Computed values

Sc2GaPAs2 in P-6m2 was studied in GGA-PBEsol, where its lattice constant a equals 4.291 Å, its lattice constant c equals 9.260 Å, its density equals 3.828 g/cm³ and its mean distance to the nearest neighbour equals 2.529 Å.
Experiment gives unstrained NaAgO (I4/mmm) a = 9.52, c = 4.617 Å. NaAgO in I4/mmm (-1% uniaxial strain along [001]) was studied in GGA-PBE, where its lattice constant a equals 9.575 Å, its lattice constant c equals 4.646 Å, its density equals 4.580 g/cm³, its mean distance to the nearest neighbour equals 2.169 Å, its shortest distance from Na to its first shell of neighbours equals 2.343 Å and its longest distance from Na to its first shell of neighbours equals 2.400 Å.
La3FeAl2O9 in P4/mmm was studied in GGA-PBEsol, where its lattice constant a equals 3.785 Å, its lattice constant c equals 11.41 Å, its density equals 6.808 g/cm³, its mean distance to the nearest neighbour equals 2.046 Å, its shortest distance from Fe to its first shell of neighbours equals 1.893 Å and its longest distance from Fe to its first shell of neighbours equals 1.939 Å.
Within GGA-PBEsol, Sr3GeSe in #156 is found to have a lattice constant a of 4.917 Å, a lattice constant c of 8.022 Å, a density of 4.097 g/cm³ and a mean distance to the nearest neighbour of 3.101 Å.
Experiment gives TiBaO3 (P4mm) a = 3.994 Å (perovskite) and a density of 6.01 g/cm³ (ceramic, sintered, made by direct writing, near full density). Within r²SCAN, tetragonal TiBaO3 is found to have a lattice constant a of 3.982 Å, a density of 5.983 g/cm³ and a mean distance to the nearest neighbour of 2.096 Å.
NbHf4 in #164 (under an applied pressure of 2 GPa) was studied in LDA, where its lattice constant a equals 3.120 Å, its lattice constant c equals 23.71 Å, its density equals 13.41 g/cm³, its mean distance to the nearest neighbour equals 2.937 Å, its shortest distance from Nb to its first shell of neighbours equals 2.672 Å and its longest distance from Nb to its first shell of neighbours equals 3.120 Å.
Sn2RbCsCl6 in #123 (under an applied pressure of 1 GPa) was studied in GGA-PBEsol, where its lattice constant a equals 5.429 Å, its lattice constant c equals 10.87 Å, its density equals 3.465 g/cm³, its mean distance to the nearest neighbour equals 2.935 Å, its shortest distance from Rb to its first shell of neighbours equals 3.804 Å and its longest distance from Rb to its first shell of neighbours equals 3.839 Å.
Within PBE+U, CuGd2CsS4 in #63 is found to have a lattice constant a of 4.055 Å, a lattice constant b of 14.23 Å and a lattice constant c of 13.99 Å.
Within GGA-PBEsol, Al3CoRh4 in #156 is found to have a lattice constant a of 2.769 Å, a lattice constant c of 15.99 Å, a density of 8.625 g/cm³ and a mean distance to the nearest neighbour of 2.507 Å.
InAlSb2 in P-4m2 (+0.5% biaxial strain in the (001) plane) was studied in GGA-PBEsol, where its lattice constant a equals 4.504 Å, its lattice constant c equals 6.288 Å, its density equals 5.017 g/cm³, its mean distance to the nearest neighbour equals 2.718 Å, its shortest distance from Al to its first shell of neighbours equals 2.688 Å and its longest distance from Al to its first shell of neighbours equals 2.688 Å.
Within GGA-PBEsol, ordered CdSe0.25S0.75 in #215 is found to have a lattice constant a of 5.896 Å, a density of 5.061 g/cm³ and a mean distance to the nearest neighbour of 2.543 Å.
ZrHfGa2P4F2 in #44 (under an applied pressure of 6 GPa) was studied in GGA-PBEsol, where its lattice constant a equals 3.778 Å, its lattice constant b equals 14.79 Å, its lattice constant c equals 6.304 Å, its density equals 5.383 g/cm³, its mean distance to the nearest neighbour equals 2.261 Å and its shortest distance from F to its first shell of neighbours equals 2.093 Å.
When BaBr2 (Pnma) is measured, a = 8.276, b = 4.956, c = 9.919 Å (quoted from Brackett et al., on the paper's own axes) and the density is 4.781 g/cm³ (C23). PbCl2-type BaBr2 was studied in GGA-PBEsol, where its lattice constant a equals 8.155 Å, its lattice constant b equals 4.900 Å, its lattice constant c equals 9.831 Å, its density equals 5.024 g/cm³, its mean distance to the nearest neighbour equals 3.237 Å and its shortest distance from Ba to its first shell of neighbours equals 3.183 Å.
A free-standing 2D crystal of AsSbSTe2 was studied in LDA, where its lattice constant a equals 3.974 Å, its mean distance to the nearest neighbour equals 2.768 Å, its height between the outermost atoms equals 6.844 Å, its shortest distance from Sb to its first shell of neighbours equals 2.655 Å and its longest distance from Sb to its first shell of neighbours equals 2.655 Å.
ordered Cd0.25Zn0.75O in #38 (under biaxial strain of +4.5% in the (001) plane) was studied in GGA-PBE, where its lattice constant a equals 3.497 Å, its lattice constant b equals 7.052 Å, its lattice constant c equals 8.855 Å, its density equals 5.666 g/cm³, its mean distance to the nearest neighbour equals 2.037 Å and its shortest distance from Zn to its first shell of neighbours equals 1.992 Å.
Within GGA-PBE, Li2NaKSe2 in #99 (under biaxial strain of -2% in the (001) plane) is found to have a lattice constant a of 4.278 Å, a lattice constant c of 7.451 Å, a density of 2.848 g/cm³, a mean distance to the nearest neighbour of 2.786 Å and a shortest distance from Na to its first shell of neighbours of 3.115 Å.
Within GGA-PBE, AlIrCoTi in #47 is found to have a lattice constant a of 3.299 Å, a lattice constant b of 4.035 Å, a lattice constant c of 4.076 Å, a density of 9.974 g/cm³, a mean distance to the nearest neighbour of 2.606 Å and a shortest distance from Al to its first shell of neighbours of 2.606 Å.
SnZnCdGeO6 in #146 was studied in GGA-PBEsol, where its lattice constant a equals 5.260 Å, its lattice constant c equals 14.33 Å, its density equals 6.748 g/cm³ and its mean distance to the nearest neighbour equals 1.976 Å.
Experiment gives HfTiO4 (Pbcn) a density of 7.21 g/cm³. Within GGA-PBEsol, HfTiO4 in R-3m is found to have a lattice constant a of 3.488 Å, a lattice constant c of 16.77 Å, a density of 8.186 g/cm³ and a mean distance to the nearest neighbour of 2.084 Å.
Sn4GeSi7 in #8 (under uniaxial strain of +1% in the [010] direction) was studied in r²SCAN, where its lattice constant a equals 17.98 Å, its lattice constant b equals 4.150 Å, its lattice constant c equals 8.285 Å, its density equals 4.116 g/cm³, its mean distance to the nearest neighbour equals 2.462 Å and its shortest distance from Si to its first shell of neighbours equals 2.369 Å.
ordered In0.5Ga0.5N in #156 (under biaxial strain of -3% in the (11-20) plane) was studied in GGA-PBE, where its lattice constant a equals 3.345 Å, its lattice constant c equals 5.395 Å, its density equals 6.572 g/cm³, its mean distance to the nearest neighbour equals 1.987 Å, its shortest distance from Ga to its first shell of neighbours equals 1.918 Å and its longest distance from Ga to its first shell of neighbours equals 2.048 Å.
Within GGA-PBEsol, FeCoNi2 in Pmm2 (+0.8% biaxial strain in the (010) plane) is found to have a lattice constant a of 3.501 Å, a lattice constant b of 3.472 Å, a lattice constant c of 10.51 Å, a density of 9.055 g/cm³, a mean distance to the nearest neighbour of 2.455 Å and a shortest distance from Co to its first shell of neighbours of 2.447 Å.
Al4TeSe2S in #156 (under uniaxial strain of -1.6% in the [1-100] direction) was studied in PBE+D3(BJ), where its lattice constant a equals 3.729 Å, its lattice constant c equals 16.40 Å, its density equals 3.543 g/cm³, its mean distance to the nearest neighbour equals 2.460 Å, its shortest distance from Te to its first shell of neighbours equals 2.597 Å and its longest distance from Te to its first shell of neighbours equals 2.602 Å.
Measurements on TmMn6Ge6 (P6/mmm) find a = 5.211, c = 8.14 Å (diffraction). Within GGA-PBE, TmMn6Ge6 in P6/mmm is found to have a lattice constant a of 5.173 Å and a lattice constant c of 8.110 Å.
GaCa3 in #225 was studied in r²SCAN, where its lattice constant a equals 7.856 Å, its density equals 2.602 g/cm³, its mean distance to the nearest neighbour equals 3.402 Å, its shortest distance from Ca to its first shell of neighbours equals 3.402 Å and its longest distance from Ca to its first shell of neighbours equals 3.402 Å.
Within PBE+D3(BJ), Ga4TeSe2S in #160 (under biaxial strain of +2.4% in the (0001) plane) is found to have a lattice constant a of 3.905 Å, a lattice constant c of 46.81 Å, a density of 4.808 g/cm³, a mean distance to the nearest neighbour of 2.486 Å, a shortest distance from Ga to its first shell of neighbours of 2.441 Å and a longest distance from Ga to its first shell of neighbours of 2.628 Å.
Within GGA-PBEsol, V2TaNbSi4 in #47 (under an applied pressure of 16 GPa) is found to have a lattice constant a of 3.271 Å, a lattice constant b of 4.264 Å, a lattice constant c of 7.483 Å, a density of 7.767 g/cm³, a mean distance to the nearest neighbour of 2.463 Å and a shortest distance from V to its first shell of neighbours of 2.438 Å.
PbBaTeSe in #160 (under uniaxial strain of +0.5% in the [0001] direction) was studied in GGA-PBE, where its lattice constant a equals 4.691 Å, its lattice constant c equals 23.07 Å, its density equals 6.246 g/cm³, its mean distance to the nearest neighbour equals 3.253 Å, its shortest distance from Pb to its first shell of neighbours equals 3.241 Å and its longest distance from Pb to its first shell of neighbours equals 3.270 Å.
Within PBE+D3(BJ), MoW3S2Se6 in #156 is found to have a lattice constant a of 3.247 Å, a lattice constant c of 25.22 Å, a density of 8.548 g/cm³, a mean distance to the nearest neighbour of 2.493 Å, a shortest distance from Mo to its first shell of neighbours of 2.413 Å and a longest distance from Mo to its first shell of neighbours of 2.529 Å.
As measured, WK2Cl6 (K2PtCl6 type, Fm-3m) at ambient pressure has a = 9.88 Å. WK2Cl6 in #225 (under an applied pressure of 1 GPa) was studied in GGA-PBEsol, where its lattice constant a equals 9.509 Å, its density equals 3.667 g/cm³ and its mean distance to the nearest neighbour equals 2.574 Å.
Ti6CN5 in #12 (under biaxial strain of +1.5% in the (100) plane) was studied in r²SCAN, where its lattice constant a equals 5.182 Å, its lattice constant b equals 9.161 Å, its lattice constant c equals 5.291 Å, its density equals 5.194 g/cm³, its mean distance to the nearest neighbour equals 2.116 Å and its shortest distance from N to its first shell of neighbours equals 2.129 Å.
Within GGA-PBEsol, ordered BiTe0.25Se0.75 in #166 (under biaxial strain of +2% in the (0001) plane) is found to have a lattice constant a of 4.708 Å, a lattice constant c of 35.45 Å, a density of 8.788 g/cm³, a mean distance to the nearest neighbour of 3.071 Å, a shortest distance from Te to its first shell of neighbours of 3.207 Å and a longest distance from Te to its first shell of neighbours of 3.207 Å.